compound	space group	theory	remark	calculated Eg [eV]	experiment
PdRbFr2F6	I4/mmm, #139	hybrid DFT (HSE06)	-	2.93	-
Pd (palladium)	I4/mmm, #139	hybrid DFT (HSE06)	-	0.00	Pd (phase not stated): band gap 0 eV (a metal, no gap)
Ag5O10P2	P-1, #2	hybrid DFT (HSE06)	-	1.46	-
FeTaZr	Amm2, #38	DFT (r2SCAN)	-	0.00	-
YPbNaBr6	P-31c, #163	hybrid DFT (HSE06)	-	4.17	-
ZnPt2ScSr	I-4m2, #119	DFT (r2SCAN)	-	0.00	-
NpFr3F6	C2/m, #12	hybrid DFT (HSE06)	-	1.76	-
Ni15NbGe4	P4/mmm, #123	DFT (r2SCAN)	-	0.00	-
Zn2IBr3	Pmm2, #25	hybrid DFT (HSE06)	-	3.01	-
HgAgS	C2/m, #12	hybrid DFT (HSE06)	-	1.71	-
Au4ZrMg3	P4/mmm, #123	DFT (r2SCAN)	-	0.00	-
V2GdEuO8	I-4m2, #119	DFT (r2SCAN)	-	0.69	-
PuBaBr6	R-3, #148	hybrid DFT (HSE06)	-	2.11	-
MoVTe4	Cm, #8	hybrid DFT (HSE06)	-	0.00	-
TiNiKS3	P21/m, #11	hybrid DFT (HSE06)	-	1.05	-
fcc neodymium	-	DFT (r2SCAN)	4f levels left out	0.00	Nd (phase not stated): band gap 0 eV (metallic, no gap)
C12H12Br2Cl2CuN2	P-1, #2	hybrid DFT (HSE06)	-	2.88	-
C10H12O3N2	P1, #1	hybrid DFT (HSE06)	-	6.13	-
ZnCd3O4	P-43m, #215	hybrid DFT (HSE06)	-	1.21	ZnCd3O4 (alloy, Fm-3m): optical gap 2.8 eV
Eu2SrNa3Sb3	Amm2, #38	hybrid DFT (HSE06)	-	1.08	-
Cu2Ca4SrN4	P4/ncc, #130	hybrid DFT (HSE06)	-	1.18	-
Sr2NH	R-3m	hybrid DFT (HSE06)	-	2.72	-
BaAl2O4 (barium aluminate)	Pnma, #62	DFT (r2SCAN)	-	3.47	BaAl2O4 (P63): optical gap 6.5 eV (roughly, at 10 K, by ultraviolet excitation spectroscopy, on a powder)
InAu6Ag	Amm2, #38	DFT (r2SCAN)	-	0.00	-